DFT results

H$_4$SnN$_2$F$_2$ (#12) was studied in HSE06@PBE, where its computed bandgap energy equals 4.58 eV. BiSb$_3$Te$_6$ (#6) was studied in HSEsol, where its computed bandgap energy equals 0.19 eV. When BiSb3Te6 (alloy, R-3m) is measured, the band gap is 0.17 eV (FTIR absorption edge). Na$_2$CsBO$_3$(100) (#59) (11.7 Å film) was studied in HSE06@PBE, where its computed bandgap energy equals 3.82 eV. aluminium tantalate(100) (#12) (5.8 Å film) was studied in LDA, where its computed bandgap energy equals 4.13 eV. Within PBE0@PBE, thenardite (Na2SO4) (Fddd) is found to have a computed bandgap energy of 7.58 eV. A 2D sheet of TaHfTe$_4$ (#10) (2 layers) was studied in rev-vdW-DF2, where its computed bandgap energy equals 0.00 eV. aluminum monoxycarbide(11$\bar{2}$0) (#187) (8.6 Å film) was studied in HSE06@PBE, where its computed bandgap energy equals 3.29 eV. WSSe (#187) was studied in HSE06, where its computed bandgap energy equals 1.11 eV. As measured, WSSe (P3m1) has an optical gap of 1.89 eV (film, 1 layer, 4 K, reflectance contrast and photoluminescence). ordered Cd$_{0.25}$Mg$_{0.25}$Zn$_{0.5}$S$_{0.75}$Se$_{0.25}$ (#8) was studied in GGA-PBEsol, where its computed bandgap energy equals 1.69 eV. Within GGA-PBE, R8 germanium(11$\bar{2}$0) (7.5 Å film, hydrogen-capped) is found to have a computed bandgap energy of 0.98 eV. The (10-10) surface of wurtzite InSb (P63mc) (15.9 Å film) was studied in GGA-PBE, where its computed bandgap energy equals 0.37 eV. When bulk InSb (ZnS type, F-43m) is measured, the band gap is 0.17 eV (298 K). The (11-20) surface of Cd2HgS2Te (P3m1) (4.3 Å film) was studied in HSE03, where its computed bandgap energy equals 2.48 eV. Ca$_2$SrF$_6$(10$\bar{1}$0) (#164) (13.6 Å film) was studied in HSE06@PBE, where its computed bandgap energy equals 7.71 eV. monoclinic gallium(III) oxide(100) (6.0 Å film) was studied in GGA-PBEsol, where its computed bandgap energy equals 2.28 eV. When bulk Ga2O3 (β, C2/m) is measured, the optical gap is 4.7 eV (single crystal, (100) face, UV transmission). Al$_2$GaPAs$_2$(11$\bar{2}$0) (#156) (7.9 Å film) was studied in HSE06@PBE, where its computed bandgap energy equals 1.79 eV. Within HSE06@PBE, beta-NaFeO2-type magnesium silicon nitride(010) (16.2 Å film) is found to have a computed bandgap energy of 4.29 eV. Measurements on bulk MgSiN2 (Pna21) find a band gap of 5.6 eV (X-ray emission and absorption). Within HSE06@PBE, a 2D sheet of antimony triselenide (#62) (2 layers) is found to have a computed bandgap energy of 1.20 eV. Experiment gives bulk Sb2Se3 (orthorhombic, Pnma) a band gap of 1.2 eV (0 K, approximate). Within HSE06@PBE, ordered Ga$_{0.5}$Al$_{0.5}$BN$_2$(11$\bar{2}$0) (#156) (4.3 Å film) is found to have a computed bandgap energy of 2.76 eV. ordered Si$_{0.25}$Ge$_{0.75}$ (#156) was studied in r²SCAN, where its computed bandgap energy equals 0.34 eV. Within PBE0@PBE, CaMgF4 (P4/mmm) is found to have a computed bandgap energy of 9.13 eV. cobalt aluminide(11$\bar{2}$0) (#166) (8.1 Å film) was studied in GGA-PBE, where its computed bandgap energy equals 0.00 eV. In the lab, bulk CoAl (Pm-3m) shows a band gap of 0 eV (metallic, no gap). Within HSE06@PBE, HfCs$_2$S$_3$(010) (#11) (7.7 Å film) is found to have a computed bandgap energy of 3.62 eV. Ga$_4$Ru$_3$(001) (#12) (9.6 Å film) was studied in r²SCAN, where its computed bandgap energy equals 0.00 eV. ordered Mg$_{0.6}$Zn$_{0.4}$O(010) (#71) (8.6 Å film) was studied in HSE06@PBE, where its computed bandgap energy equals 4.03 eV.